Benchmark for Cr3B7O13Br (F-43c)

Volume
- measured: 9.30 Å³/atom (diffraction)
- calculated, DFT-r2SCAN: 9.29 Å³/atom
- calculated, r2SCAN+U: 9.32 Å³/atom